{"formula": "orthorhombic Hg4SeTe3", "sg": "Pmm2, No. 25", "xc": "HSE", "calculated band-gap energy [eV]": 0.00}
{"formula": "tetragonal NaO2Tb", "sg": "I4_1/amd, No. 141", "case": "+1% biaxial strain parallel to (001), zero out-of-plane strain", "xc": "HISS", "calculated band-gap energy [eV]": 5.92}
{"formula": "trigonal AgF6KPt", "sg": "P312, No. 149", "xc": "r²SCAN+D3(BJ)-ATM", "calculated band-gap energy [eV]": 2.61}
{"formula": "trigonal CdMgSSe", "sg": "P3m1, No. 156", "case": "under an applied pressure of 3 GPa", "xc": "DFT-LDA", "calculated band-gap energy [eV]": 1.28}
{"formula": "AuCd-type IrMo", "case": "(001) in-plane biaxial strain of +2%", "xc": "HSE", "calculated band-gap energy [eV]": 0.00, "measured": "unstrained IrMo (Pmma): band gap = 0 eV (a metal, no gap)"}
{"formula": "trigonal HfSe2Te2Ti", "sg": "P3m1, No. 156", "case": "(0001) in-plane biaxial strain of -1%", "xc": "PBEsol+DMFT", "calculated band-gap energy [eV]": 0.00}
{"formula": "CaGe", "sg": "Cmcm", "case": "+3% biaxial strain in the (001) plane", "xc": "DFT-LDA", "calculated band-gap energy [eV]": 0.00}
{"formula": "α-SSn", "sg": "Pnma, No. 62", "xc": "evGW0@r²SCAN", "remark": "doubtful: the result may owe much to the strain of another method's geometry", "calculated band-gap energy [eV]": 1.35, "measured": "band gap = 1.1 eV (orthorhombic, approximate)"}
{"formula": "trigonal AlAs3Ga3P", "sg": "P3m1, No. 156", "case": "(0001) in-plane biaxial strain of -2%", "xc": "PBE0", "calculated band-gap energy [eV]": 2.43}
{"formula": "NbTiN2", "sg": "Pmc21", "case": "on the lattice of NbMoN2", "xc": "HSE", "calculated band-gap energy [eV]": 0.00}
{"formula": "SrCu2Al3", "sg": "P6/mmm", "xc": "HSE", "calculated band-gap energy [eV]": 0.00}
{"formula": "rhombohedral InLiO2", "sg": "R-3m, No. 166", "xc": "CAM-B3LYP", "calculated band-gap energy [eV]": 7.19, "measured": "InLiO2 (I41/amd): optical gap = 4.0 eV (from a Tauc plot, at an unstated temperature, by diffuse reflectance, on a powder)"}
{"formula": "orthorhombic GeO2SiSr6", "sg": "Imm2, No. 44", "xc": "HSE", "calculated band-gap energy [eV]": 0.61}
{"formula": "trigonal Te", "sg": "P3_121, No. 152", "xc": "QSGW", "calculated band-gap energy [eV]": 1.19, "measured": "band gap = 0.34 eV (direct)"}
{"formula": "cubic CoPtSi", "sg": "F-43m, No. 216", "case": "fixed PtPdSi cell", "xc": "PBEsol+SOC", "calculated band-gap energy [eV]": 0.00}
{"formula": "GaAl3N4", "sg": "P-4m2", "case": "-1% biaxial strain in the (100) plane", "xc": "GW (G0W0@r²SCAN)", "calculated band-gap energy [eV]": 4.71, "measured": "Al0.75Ga0.25N (alloy, wurtzite, P63mc): band gap = 5.25 eV (film, 300 K, deep-UV photoluminescence)"}